Simulation summary

[MACE-MPA-0 (machine-learned potential)] fluorite-type Sn2Pt: longitudinal acoustic velocity (polycrystalline average) = 3.364 km s⁻¹, shear sound speed (polycrystalline) = 1.525 km s⁻¹, Debye temperature Θ_D from the average sound velocity = 178.6 K
[PET-MAD-S 1.6+D3(BJ) (machine-learned potential)] PtZrGe [No. 216]: longitudinal acoustic velocity (polycrystalline average) = 4.660 km s⁻¹, shear sound speed (polycrystalline) = 2.310 km s⁻¹, Debye temperature Θ_D from the average sound velocity = 287.5 K
[PET-OMAD-S (machine-learned potential)] rock-salt hafnium mononitride: longitudinal acoustic velocity (polycrystalline average) = 5.836 km s⁻¹, shear sound speed (polycrystalline) = 3.382 km s⁻¹, Debye temperature Θ_D from the average sound velocity = 496.9 K; vs experiment: Debye temperature = 421 K (B1, calorimetric, computed per mole of metal atoms, not per mole of all atoms, low-temperature specific heat)
[MACE-MPA-0 (machine-learned potential)] Mn3Pt [No. 221] (remark: not the ground state): longitudinal acoustic velocity (polycrystalline average) = 4.647 km s⁻¹, shear sound speed (polycrystalline) = 2.686 km s⁻¹, Debye temperature Θ_D from the average sound velocity = 373.1 K
[EAM (force field)] Al [Fm-3m]: longitudinal acoustic velocity (polycrystalline average) = 6.651 km s⁻¹, shear sound speed (polycrystalline) = 3.346 km s⁻¹, Debye temperature Θ_D from the average sound velocity = 437.8 K; vs experiment: longitudinal speed of sound = 6.36 km/s (298 K), transverse speed of sound = 3100 m/s (fcc, 293 K), Debye temperature = 428 K (compiled low-temperature limit)
[DFT (r2SCAN)] antiperovskite Sr3PbO [Pm-3m]: longitudinal acoustic velocity (polycrystalline average) = 4.101 km s⁻¹, shear sound speed (polycrystalline) = 2.574 km s⁻¹, Debye temperature Θ_D from the average sound velocity = 278.9 K
[SevenNet-l3i5 (machine-learned potential)] WRb2Cl6 [No. 225]: longitudinal acoustic velocity (polycrystalline average) = 2.131 km s⁻¹, shear sound speed (polycrystalline) = 1.033 km s⁻¹, Debye temperature Θ_D from the average sound velocity = 111.0 K
[SevenNet-0 (machine-learned potential)] TiAlSrLaO6 [No. 216]: longitudinal acoustic velocity (polycrystalline average) = 7.388 km s⁻¹, shear sound speed (polycrystalline) = 4.172 km s⁻¹, Debye temperature Θ_D from the average sound velocity = 609.5 K
[PET-OMat-S (machine-learned potential)] ZnLi [No. 227]: longitudinal acoustic velocity (polycrystalline average) = 4.180 km s⁻¹, shear sound speed (polycrystalline) = 2.393 km s⁻¹, Debye temperature Θ_D from the average sound velocity = 324.0 K
[DFT-PBEsol] rock-salt lanthanum nitride [No. 225]: longitudinal acoustic velocity (polycrystalline average) = 5.638 km s⁻¹, shear sound speed (polycrystalline) = 3.148 km s⁻¹, Debye temperature Θ_D from the average sound velocity = 397.2 K; vs experiment: Debye temperature = 300 K (calorimetric)
[GFN1-xTB (tight binding)] LiAg7 [Fm-3m]: longitudinal acoustic velocity (polycrystalline average) = 3.795 km s⁻¹, shear sound speed (polycrystalline) = 1.595 km s⁻¹, Debye temperature Θ_D from the average sound velocity = 203.4 K
[rev-vdW-DF2] lonsdaleite (C) [P63/mmc]: longitudinal acoustic velocity (polycrystalline average) = 18.00 km s⁻¹, shear sound speed (polycrystalline) = 12.23 km s⁻¹, Debye temperature Θ_D from the average sound velocity = 2221 K; vs experiment: C (diamond, Fd-3m): longitudinal speed of sound = 18200 m/s (natural diamond), transverse speed of sound = 12.8 km/s, Debye temperature = 1860 K (approximate value)
[DFT-PBE] Cd3SrO4 [No. 221], at the lattice parameters of SrEu3O4: longitudinal acoustic velocity (polycrystalline average) = 3.946 km s⁻¹, shear sound speed (polycrystalline) = 2.203 km s⁻¹, Debye temperature Θ_D from the average sound velocity = 286.5 K
[SevenNet-l3i5 (machine-learned potential)] AlTa6Si [No. 200]: longitudinal acoustic velocity (polycrystalline average) = 4.402 km s⁻¹, shear sound speed (polycrystalline) = 2.231 km s⁻¹, Debye temperature Θ_D from the average sound velocity = 288.7 K
[GFN1-xTB (tight binding)] rock-salt VN [Fm-3m]: longitudinal acoustic velocity (polycrystalline average) = 5.836 km s⁻¹, shear sound speed (polycrystalline) = 2.682 km s⁻¹, Debye temperature Θ_D from the average sound velocity = 443.9 K; vs experiment: Debye temperature = 420 K (B1, calorimetric, computed per mole of metal atoms, not per mole of all atoms, low-temperature specific heat)
[DFT-PBEsol] cubic CaZrO3 [Pm-3m], at 2.5 GPa: longitudinal acoustic velocity (polycrystalline average) = 8.232 km s⁻¹, shear sound speed (polycrystalline) = 4.531 km s⁻¹, Debye temperature Θ_D from the average sound velocity = 630.0 K
[GFN1-xTB (tight binding)] rock-salt titanium monocarbide: longitudinal acoustic velocity (polycrystalline average) = 9.523 km s⁻¹, shear sound speed (polycrystalline) = 5.262 km s⁻¹, Debye temperature Θ_D from the average sound velocity = 815.7 K; vs experiment: longitudinal speed of sound = 10.09 km/s (ceramic, 96% dense, pulse-echo ultrasonic), transverse speed of sound = 6.1 km/s (ceramic, 96% dense, pulse-echo ultrasonic), Debye temperature = 940 K (from elastic constants, per gram-atom of alloy)
[SevenNet-0 (machine-learned potential)] AlCuCo [No. 216]: longitudinal acoustic velocity (polycrystalline average) = 4.570 km s⁻¹, shear sound speed (polycrystalline) = 1.271 km s⁻¹, Debye temperature Θ_D from the average sound velocity = 176.3 K
[DFT-PBE] ZnMg3Se4 [No. 221]: longitudinal acoustic velocity (polycrystalline average) = 5.016 km s⁻¹, shear sound speed (polycrystalline) = 2.926 km s⁻¹, Debye temperature Θ_D from the average sound velocity = 353.0 K
[PET-MAD-S 1.6 (machine-learned potential)] In2RhLi [No. 225]: longitudinal acoustic velocity (polycrystalline average) = 4.201 km s⁻¹, shear sound speed (polycrystalline) = 2.163 km s⁻¹, Debye temperature Θ_D from the average sound velocity = 281.4 K
[DFT (r2SCAN)] GaY3P4 [No. 221]: longitudinal acoustic velocity (polycrystalline average) = 5.863 km s⁻¹, shear sound speed (polycrystalline) = 3.307 km s⁻¹, Debye temperature Θ_D from the average sound velocity = 390.2 K
[optB88-vdW] wurtzite InP [P63mc]: longitudinal acoustic velocity (polycrystalline average) = 4.666 km s⁻¹, shear sound speed (polycrystalline) = 2.552 km s⁻¹, Debye temperature Θ_D from the average sound velocity = 284.7 K; vs experiment: InP (F-43m): longitudinal speed of sound = 5.13 km/s, transverse speed of sound = 3.08 km/s, Debye temperature = 422 K (300 K, calorimetric)
[CHGNet 0.3.0 (machine-learned potential)] L12 Ni3Ge: longitudinal acoustic velocity (polycrystalline average) = 5.010 km s⁻¹, shear sound speed (polycrystalline) = 1.922 km s⁻¹, Debye temperature Θ_D from the average sound velocity = 288.7 K
[MACE-MPA-0 (machine-learned potential)] TaAg3 [Pm-3m]: longitudinal acoustic velocity (polycrystalline average) = 3.726 km s⁻¹, shear sound speed (polycrystalline) = 1.694 km s⁻¹, Debye temperature Θ_D from the average sound velocity = 216.4 K
[MACE-MPA-0 (machine-learned potential)] BaSrZrGeO6 [F-43m]: longitudinal acoustic velocity (polycrystalline average) = 6.767 km s⁻¹, shear sound speed (polycrystalline) = 3.916 km s⁻¹, Debye temperature Θ_D from the average sound velocity = 546.1 K
[MACE-MPA-0 (machine-learned potential)] FeGa [Pm-3m]: longitudinal acoustic velocity (polycrystalline average) = 4.287 km s⁻¹, shear sound speed (polycrystalline) = 1.903 km s⁻¹, Debye temperature Θ_D from the average sound velocity = 275.6 K
[DFT-PBE] cubic perovskite potassium magnesium trifluoride [No. 221]: longitudinal acoustic velocity (polycrystalline average) = 6.428 km s⁻¹, shear sound speed (polycrystalline) = 3.788 km s⁻¹, Debye temperature Θ_D from the average sound velocity = 527.6 K; vs experiment: longitudinal speed of sound = 6.683 km/s (cubic perovskite, 298 K, Hill average of single-crystal elastic constants, ultrasonic pulse), transverse speed of sound = 3.934 km/s (cubic perovskite, 293 K, Hill average of single-crystal elastic constants, ultrasonic pulse), Debye temperature = 556.5 K (cubic perovskite, 293 K, from elastic constants, from room-temperature elastic constants, Hill average, ultrasonic pulse)
[PET-MAD-S 1.6 (machine-learned potential)] CdLi6Cl8 [No. 225]: longitudinal acoustic velocity (polycrystalline average) = 4.658 km s⁻¹, shear sound speed (polycrystalline) = 2.701 km s⁻¹, Debye temperature Θ_D from the average sound velocity = 337.1 K
[PET-MAD-S 1.6 (machine-learned potential)] cuprite (copper(I) oxide): longitudinal acoustic velocity (polycrystalline average) = 4.749 km s⁻¹, shear sound speed (polycrystalline) = 1.226 km s⁻¹, Debye temperature Θ_D from the average sound velocity = 178.5 K; vs experiment: longitudinal speed of sound = 4.5 km/s (single crystal), Debye temperature = 182 K (298 K, from Debye-Waller factor, using heavy-atom mass only, X-ray diffraction)
[PW91] A15 Mo3Si [Pm-3n]: longitudinal acoustic velocity (polycrystalline average) = 6.897 km s⁻¹, shear sound speed (polycrystalline) = 3.787 km s⁻¹, Debye temperature Θ_D from the average sound velocity = 510.6 K; vs experiment: Debye temperature = 560 K (polycrystal, calorimetric, low-temperature specific heat)
[GFN1-xTB (tight binding)] SnSi5Ge6 [No. 6]: longitudinal acoustic velocity (polycrystalline average) = 5.477 km s⁻¹, shear sound speed (polycrystalline) = 2.956 km s⁻¹, Debye temperature Θ_D from the average sound velocity = 341.6 K
[DFT-PBE] BaSnSO6 [F-43m]: longitudinal acoustic velocity (polycrystalline average) = 6.458 km s⁻¹, shear sound speed (polycrystalline) = 3.934 km s⁻¹, Debye temperature Θ_D from the average sound velocity = 554.6 K